Calculated properties

DFT-HSE06 predicts that sulphohalite (Na6(SO4)2ClF) has a calculated band gap E_g of 6.63 eV.
DFT-HSE06 predicts that LuAuTe2 [P3m1] has a calculated band gap E_g of 1.38 eV.
DFT-HSE06 predicts that Na2PdS2 [Cmc21] has a calculated band gap E_g of 2.05 eV.
DFT-HSE06 gives Rb3SbS4 [Cmc21] a calculated band gap E_g of 3.41 eV.
DFT-HSE06 gives KAg3S2 [P-3m1] a calculated band gap E_g of 2.79 eV.
Experiment gives BiTaO4 (P-1) a band gap of 3.06 eV (powder, UV-vis diffuse reflectance). DFT-HSE06 gives bismuth orthotantalate (BiTaO4) [P21212] a calculated band gap E_g of 3.17 eV.
DFT-HSE06 predicts that CsAcMgPoTe2 [Cmcm] has a calculated band gap E_g of 2.79 eV.
r²SCAN+rVV10 gives UPuBr6 [P-6] a calculated band gap E_g of 0.00 eV.